Simulation summary

compound  space group  case  theory  remark  highest zone-center phonon frequency [cm⁻¹]  experiment
ordered Mg0.5Zn0.5O  P3m1, trigonal  -2.25% (0001) biaxial strain  GGA-PBEsol  without LO-TO splitting  556  -
ZnSeO4  F-43m, cubic  -  SevenNet-0 (machine-learned potential)  without LO-TO splitting  846  -
InBr3  -  2D sheet  PET-OMAD-S (machine-learned potential)  without LO-TO splitting  216  -
Bi3InGa2N6  P3m1, trigonal  -  PET-OMAD-S (machine-learned potential)  without LO-TO splitting  614  -
CdAuAlSe4  R3m  -  MACE-MPA-0 (machine-learned potential)  without LO-TO splitting  378  -
CuPt-ordered GaAlAs2  R3m  -0.75% uniaxial strain along [0001]  SevenNet-l3i5 (machine-learned potential)  without LO-TO splitting  335  -
ordered CdS0.5Se0.5  P4/mmm, tetragonal  uniaxially strained by -1.6% along [001]  r²SCAN+D4  without LO-TO splitting  227  -
KF  Fm-3m, cubic  uniaxially strained by +1% along [111]  GGA-PBEsol  without LO-TO splitting  182  unstrained KF (Fm-3m): highest zone-centre phonon = 185.8 cm⁻¹